MnFe2O4 (space group R3m, No. 160) / r²SCAN+U / largest atomic magnetic moment: 4.12 μB / μ0M: 0.75 T / min(E_non-FM) − EFM: -222 meV per magnetic atom [expt.: MnFe2O4 (Fd-3m): saturation magnetisation 0.52 T (298 K); MnFe2O4 (spinel, Fd-3m): ordered moment 4.6 μB (for Mn, 4.2 K, tetrahedral A-site average, about 81% Mn, rest Fe, neutron diffraction)]
Ce2GdAs2 (space group R-3m, No. 166) / DFT (r2SCAN) / largest atomic magnetic moment: 7.09 μB / μ0M: 0.90 T / absolute DOS spin polarization at EF: 87 %
CsVMnAs2 (space group Cccm, No. 66) / r²SCAN+rVV10 / largest atomic magnetic moment: 3.90 μB / μ0M: 0.00 T / min(E_non-FM) − EFM: -88 meV per magnetic atom
Li4Fe3VO8 (space group P1, No. 1) / r²SCAN+U (remark: the magnetic order is undecided) / largest atomic magnetic moment: 3.72 μB / μ0M: 0.00 T / min(E_non-FM) − EFM: -124 meV per magnetic atom
FeTeCl7 (space group R3m, No. 160) / DFT (PBE) / largest atomic magnetic moment: 3.57 μB / μ0M: 0.00 T / min(E_non-FM) − EFM: -3 meV per magnetic atom
FeIn2O4(OH) (space group P3m1) / r²SCAN+rVV10 / largest atomic magnetic moment: 3.67 μB / μ0M: 0.00 T / min(E_non-FM) − EFM: -277 meV per magnetic atom
calcite-type FeBO3 / PBE+U / largest atomic magnetic moment: 3.96 μB / μ0M: 0.00 T / min(E_non-FM) − EFM: -138 meV per magnetic atom [expt.: ordered moment 4.7 μB (for Fe, at 77 K), saturation magnetisation 0.0115 T (300 K)]
Th2MnAs2O2 (space group P-4m2) / DFT (r2SCAN) / largest atomic magnetic moment: 4.01 μB / μ0M: 0.00 T / min(E_non-FM) − EFM: -144 meV per magnetic atom
AlMoCl6 (space group P2/c) / r²SCAN+rVV10 / largest atomic magnetic moment: 1.92 μB / μ0M: 0.00 T / min(E_non-FM) − EFM: -88 meV per magnetic atom
LaMn2Ni3 (space group P6/mmm, No. 191) / DFT (r2SCAN) / largest atomic magnetic moment: 3.56 μB / μ0M: 1.05 T / absolute DOS spin polarization at EF: 31 % / min(E_non-FM) − EFM: 32 meV per magnetic atom
MgCo2AlSe4 (space group I-4) / DFT (r2SCAN) / largest atomic magnetic moment: 2.16 μB / μ0M: 0.00 T
Mn2O2(SeO3) (space group P2_1/m, No. 11) / r²SCAN+U+rVV10 / largest atomic magnetic moment: 3.27 μB / μ0M: 0.00 T / min(E_non-FM) − EFM: -55 meV per magnetic atom